Simulation summary

We ran PBEsol on Ca3Al3Sn2VO14 (space group No. 150) and found that its computed E_g (direct) is 1.650 eV.
We ran HSE06 on wurtzite zinc telluride (space group No. 186) (-1% uniaxial strain along [11-20]) and found that its computed E_g (direct) is 2.149 eV, its m_h* (harmonic average over directions) is 0.313 m0, its ΔE vs. the undeformed cell is 0.319 meV atom⁻¹ and its σ (uniaxial, tension positive) is -0.660 GPa. Experiment gives ZnTe (P63mc) a band gap of 2.3 eV (nanostructure, micro-photoluminescence of single nanowires at room temperature). Experiment gives unstrained ZnTe (zinc blende, F-43m) a hole mass of 0.6 m_e (single value).
We ran HSE06 on Sr4Ga6O12S (space group No. 217) (on the lattice of Sr4Al6O12S) and found that its computed E_g (direct) is 4.202 eV.
When C12H8AgN5Te3 (space group No. 5) is calculated with HSE06+D3(BJ), the computed E_g (direct) is 1.185 eV and the m_h* (harmonic average over directions) is 0.658 m0.
We ran TASK on Mg2SnS4 (space group No. 121) (+2.4% biaxial strain in the (100) plane) and found that its computed E_g (direct) is 3.889 eV. When unstrained Mg2SnS4 (orthorhombic, Pnma) is measured, the band gap is 2.05 eV (approximate).
When Ti3Ru3C4 (space group P3m1) is calculated with HSE06, the computed E_g (direct) is 0.643 eV.
We ran HSE06 on AuTlI4 (space group No. 12) (at 0.5 GPa) and found that its computed E_g (direct) is 1.344 eV and its median photon energy of the optical transitions is 5.035 eV.
We ran HSE06 on CdHgZn2S4 (space group No. 121) (-1% uniaxial strain along [001]) and found that its computed E_g (direct) is 2.058 eV, its ΔE vs. the undeformed cell is 0.374 meV atom⁻¹ and its σ (uniaxial, tension positive) is -0.433 GPa.
We ran r²SCAN on Na7Ag5Sb4O16 (space group No. 3) and found that its computed E_g (direct) is 1.462 eV.
When LuZnPO (space group No. 166) (-2.4% uniaxial strain along [0001]) is calculated with PBEsol, the computed E_g (direct) is 1.197 eV.
We ran HSE06 on ZnInGeAs3 (space group No. 8) (+1.5% biaxial strain in the (001) plane) (remark: doubtful) and found that its computed E_g (direct) is 0.233 eV.
We ran mBJ on Li4Sr4As3P (space group No. 6) and found that its computed E_g (direct) is 1.701 eV.
When Ga2InP3 (space group No. 156) is calculated with LDA, the computed E_g (direct) is 0.787 eV.
We ran r2SCANh on C4H9NO2Se (space group No. 2) and found that its computed E_g (direct) is 5.133 eV.
We ran r²SCAN on PbMgSe2 (space group No. 59) (+3% shear strain between [010] and [100]) and found that its computed E_g (direct) is 1.730 eV.
We ran HSE06+D3 on nitrogen(IV) oxide (space group No. 2) (at 3 GPa) and found that its computed E_g (direct) is 4.020 eV.
We ran ωB97X on CsAu2P (space group I41/amd) and found that its computed E_g (direct) is 5.739 eV.
When La3TaS7 (space group Cmcm) is calculated with mBEEF, the computed E_g (direct) is 1.561 eV.
We ran AM05 on Pb3Sn2S3Te2 (space group R3m) and found that its computed E_g (direct) is 0.180 eV.
When La2CAt2 (space group No. 164) is calculated with HSEsol, the computed E_g (direct) is 0.910 eV.
We ran DD-RSH-CAM on Rb2InGaAs2O (space group No. 8) and found that its computed E_g (direct) is 1.830 eV.
We ran HSE06+D3(BJ) on Sc2AlInS6 (space group No. 8) (remark: doubtful: the cells may differ in a second way, such as a distortion that only some of them made, so their differences needn't come from the stated change) and found that its computed E_g (direct) is 2.597 eV.
We ran evGW@r2SCAN on B3P2As (space group No. 25) (at 16 GPa) and found that its computed E_g (direct) is 1.880 eV.
When Ba4CdO5 (space group No. 87) (on the lattice of Ba4SrO5) is calculated with HSE06, the computed E_g (direct) is 3.268 eV.